Task: estimate the GGA-PBEsol result for Mg3Te2S (Cc) (at 1 GPa).
Answer: volume 28.6 Å³/atom

Task: estimate the GGA-PBEsol result for Ba2Cl2FH (#115).
Answer: volume 22.3 Å³/atom

Q: What does GGA-PBEsol give for AuKSe2 (#127) ((100) biaxial strain, ε = -1%)?
A: The volume is 26.8 Å³/atom.
As measured, unstrained AuKSe2 (P4/mbm) has a volume of 27.16 Å³/atom (diffraction).

Task: estimate the r²SCAN+SOC result for BaN3Ti2 (#71).
Answer: volume 13.4 Å³/atom

Q: What does MS-B86bl give for MgHfAsP (P2/m)?
A: The volume is 19.7 Å³/atom.

Q: What does MACE-MPA-0 (machine-learned potential) give for Na2NbO4Tl (#121) ((001) biaxial strain, ε = -1%) (remark: doubtful: it relaxed to a cell whose proportions differ from the given one's by over 8%)?
A: The volume is 18.2 Å³/atom.

Task: estimate the GGA-PBEsol result for AuHfTi (#129).
Answer: volume 18.2 Å³/atom

Task: estimate the GGA-PBEsol result for Si2Ge3C (Cm).
Answer: volume 17.3 Å³/atom

Q: What does GGA-PBEsol give for CsGaH4 (#216)?
A: The volume is 19.0 Å³/atom.

Task: estimate the PET-OMAD-S (machine-learned potential) result for CdPb4STe4 (#166) ((0001) biaxial strain, ε = -1.6%).
Answer: volume 30.0 Å³/atom

Task: estimate the r²SCANh result for CdSnTe4Zn2 (#82) (-1.5% axial strain in the [001] direction).
Answer: volume 33.8 Å³/atom

Q: What does PET-MAD-S 1.6 (machine-learned potential) give for Be4S2Se3Zn (#44)?
A: The volume is 17.0 Å³/atom.

Q: What does HISS give for AgIn3La2 (#156)?
A: The volume is 27.8 Å³/atom.

Task: estimate the vdW-DF-cx result for beta-yttrium trialuminide (#166).
Answer: volume 19.2 Å³/atom

Q: What does GGA-PBEsol give for In4NP3 (R3m) (+3% biaxial strain in the (0001) plane)?
A: The volume is 23.7 Å³/atom.

Q: What does optB86b-vdW give for AlPt5 (#189)?
A: The volume is 15.2 Å³/atom.

Q: What does r²SCAN give for AgBaGa3 (#42)?
A: The volume is 23.0 Å³/atom.

Task: estimate the MEAM (force field) result for PdV (#51).
Answer: volume 14.4 Å³/atom

Q: What does rVV10 give for Br3Ca4ClO4 (#8)?
A: The volume is 21.3 Å³/atom.

Task: estimate the mBEEF result for BiCu2In4SbTe4 (#21).
Answer: volume 32.4 Å³/atom

Q: What does SevenNet-0 (machine-learned potential) give for CdSe3TeZn3 (#156) (+1.5% axial strain in the [11-20] direction)?
A: The volume is 26.6 Å³/atom.

Task: estimate the HSE result for FeGaRhZr (#216) (at 3 GPa).
Answer: volume 14.3 Å³/atom

Task: estimate the GFN1-xTB (tight binding) result for InAl2P3 (P3m1) (at 1 GPa).
Answer: volume 22.8 Å³/atom

Task: estimate the r²SCAN result for Si2CSn (Fmm2) (-1.5% biaxial strain in the (010) plane).
Answer: volume 18.3 Å³/atom